cubic Sn₄Ir₄Ca₃(100) slab (No. 217), t_film = 8.0 Å by LDA (VWN) => computed band gap 0.0 eV
orthorhombic ordered Ta₀.₅Nb₁.₅Ru (No. 38) by GGA-PBEsol (remark: doubtful: the average over energy may be far from the value at the Fermi level itself, and can even change the other way) => density of states within about 0.4 eV of the Fermi level 0.859 states/eV per atom
YSO (Cmce) by GGA-PBEsol => computed smallest direct gap 1.924 eV
hexagonal Sn₃Pd₂RuMg₃(101̄0) slab (No. 189), t_film = 6.6 Å by r2SCAN+SOC => density of states within about 0.2 eV of the Fermi level 0.552 states/eV per atom
tetragonal Ga₂Ti₆N (No. 123), Si replacing Ga, on 1 of 8 sublattice sites by PET-OMat-S (machine-learned potential) => substitution energy -0.4 eV
tetragonal ScYSe₂ (No. 123), P replacing Se (next to 2 Sc and 4 Y), on 1 of 16 sublattice sites by r²SCAN => substitution energy -0.4 eV
monoclinic NbTa₂Sc₃C₆(010) slab (No. 12), t_film = 4.8 Å by HSE => density of states within about 0.2 eV of the Fermi level 0.302 states/eV per atom
fergusonite NbLuO₄, Ru replacing Nb, 25% Ru doping by HSE => computed widest gap near the Fermi level 1.951 eV, computed gap between filled and empty levels 1.951 eV, net spin moment of the cell 1 μB, largest spin moment on one atom 0.555 μB
monoclinic PdNi₅Co₈Fe₂ (No. 8) by r²SCAN => computed band gap 0.0 eV
hexagonal SnAgY (No. 186) by GGA-PBEsol => computed band gap 0.0 eV
tetragonal Sn₂In₂RuMn (No. 90) by r²SCAN => magnetic moment 0.6 μB/atom
Fe3CuSb4Te4 (Pm) by SOGGA (remark: not the ground state) => density of states within about 0.4 eV of the Fermi level 0.846 states/eV per atom, spin polarisation near the Fermi level -52.80 %, largest spin moment on one atom 2.295 μB
monoclinic PbSbO₂I (No. 11) by HSEsol => computed smallest direct gap 3.154 eV, hole mass (harmonic mean over directions) 1.050 m_e [lab value: PbSbO2I (alloy, I4/mmm): band gap = 2.48 eV (UV/Vis diffuse reflectance)]
tetragonal In₂Ni₉La(100) slab (No. 127), t_film = 12.3 Å by HSE (remark: doubtful: it includes the strain energy of another functional's geometry) => surface energy 1.3 J/m2
hexagonal Ga₂CuMg₆ (No. 189), neutral Mg vacancy (13-fold site), 27-site supercell, all Δμ = 0 relative to the elemental phases by r²SCAN => formation energy 0.9 eV
triclinic Sn₂VBaF₈(010) slab (No. 2), t_film = 11.0 Å by vdW-DF2 => magnetic moment 0.2 μB/atom